Task: estimate the r2SCAN result for Pt6Cu8SnPb (P-1) (-0.5% biaxial strain in the (001) plane).
Answer: cell parameter a 4.656 Å, unit-cell parameter b 7.154 Å, c lattice constant 7.310 Å, crystal density 14.57 g/cm^3, mean nearest-neighbor separation 2.622 Å and shortest Pt–neighbor distance in the first coordination shell 2.566 Å

Task: estimate the HSE06 result for trigonal Ga2AlN2P (P3m1, No. 156) (remark: doubtful: it includes the strain energy of another functional's geometry).
Answer: formation energy -0.51 eV/atom

Q: What does HSE06+D3(BJ) give for tetragonal CuGaSb (I4mm, No. 107)?
A: The density of states within about 0.2 eV of the Fermi energy is 0.328 states/eV per atom and the avg. Fermi velocity v_F is 10.47 10⁵ m/s.

Q: What does HSE06 give for 2H delafossite silver aluminum oxide (shear strain of +4.5% between the [0001] and [11-20] directions)?
A: The calculated E_g (direct) is 4.204 eV, the elastic strain energy is 1.217 meV per atom and the σ_shear is 0.767 GPa.

Q: What does HSE06 give for Mg3PN3 (P63/mmc) (at 1.5 GPa)?
A: The mean atomic volume is 12.7 Å3/atom.

Q: What does DSH give for Zn2PN3 (Cmc21)?
A: The calculated band gap E_g is 4.62 eV.
In experiments on it, the optical gap is 3.7 eV (at an unstated temperature, by diffuse reflectance spectroscopy, on a powder).

Task: estimate the r2SCAN result for rhombohedral MgZrNi2Sb2 (R3m, No. 160) (remark: doubtful: the gap is so narrow that the bands may be crossed or inverted).
Answer: calculated band gap E_g 0.10 eV

Task: estimate the r2SCAN result for tetragonal Sc8Fe3RuPd4 (I4/mmm, No. 139) (uniaxial strain ∥ [001]: +1%).
Answer: mean transverse normal strain -0.252 %

Q: What does EAM (force field) give for orthorhombic ZrTaMo4 (Cmmm, No. 65)?
A: The mean atomic volume is 16.8 Å3/atom.

Task: estimate the HSE03 result for LuCo2As2 (I4/mmm).
Answer: mean atomic volume 15.3 Å3/atom

Task: estimate the r2SCAN result for tetragonal MoCo4Al5 (P4/mmm, No. 123) (under biaxial strain of +1.2% in the (001) plane).
Answer: mean atomic volume 12.2 Å3/atom

Q: What does r2SCAN give for monoclinic ordered MgPbSTe0.5Se0.5 (Pm, No. 6)?
A: The lowest photon energy hν with α ≥ 10 μm⁻¹ is 2.428 eV, the spectral reflectance at 589 nm is 27.09 %, the RI at 589 nm is 3.171, the RI at 193 nm is 1.654 and the imaginary part of the refractive index at 193 nm is 1.569.

Task: estimate the HSE06 result for monoclinic Y4CoCuPd (P2/m, No. 10).
Answer: mean atomic volume 22.8 Å3/atom

Q: What does HSE06 give for Ca3NiTiO6 (R-3c)?
A: The magnetic moment is 0.18 μB/atom.

Q: What does r2SCAN give for rhombohedral Nb8CuNi3Al12 (R-3m, No. 166)?
A: The cell parameter a is 10.22 Å, the c lattice constant is 11.83 Å, the crystal density is 6.084 g/cm^3 and the mean nearest-neighbor separation is 2.588 Å.

Task: estimate the r2SCAN result for tetragonal Sr2BiI (P4/mmm, No. 123).
Answer: c44 11.77 GPa, Poisson's ratio (Voigt–Reuss–Hill average) 0.241, aggregate compressional wave velocity V_P 3.086 km s⁻¹, polycrystalline shear wave velocity 1.803 km s⁻¹ and Debye temperature derived from elastic moduli 174.5 K